Simulation summary

Compound; Symmetry; System; Functional; V/N [Å³ per atom]; lab value
Nb2TaRu3; P4/mmm; -; DFT (PBE); 16.0; -
HfWO5; Pmm2; -; PET-OMat-S (machine-learned potential); 14.5; -
SrAlGeH; P3m1; -; DFT-LDA; 18.2; -
TiTaNbRu3; Amm2; -; DFT (PBEsol); 15.0; -
tetragonal silicon(IV) sulfide; I-42d; (001) in-plane biaxial strain of +0.8%; WC; 21.8; unstrained SiS2 (I-42d): volume = 21.34 Å³/atom (diffraction)
EuMnCoAs2; I-4m2; -2.4% uniaxial strain along [110]; DFT (PBEsol); 16.2; -
GaSe (gallium monoselenide); P6_3/mmc; -; PET-OMAD-S (machine-learned potential); 20.6; GaSe (P-6m2): volume = 24.14 Å³/atom (diffraction)
AlB2N3; Cmc2_1; -; optB88-vdW; 7.3; -
Pb4MnS2Te3; C2/m; +3% biaxial strain in the (001) plane; CHGNet 0.3.0 (machine-learned potential); 31.6; -
ZrTaSi4; F222; +1% uniaxial strain along [001]; DFT (PBEsol); 15.3; -
In5Sb3As2; I-4m2; -; DFT (PBE); 33.7; -
MgZnO2; P3m1; -2% biaxial strain in the (0001) plane; rigid-ion Morse (force field); 11.7; -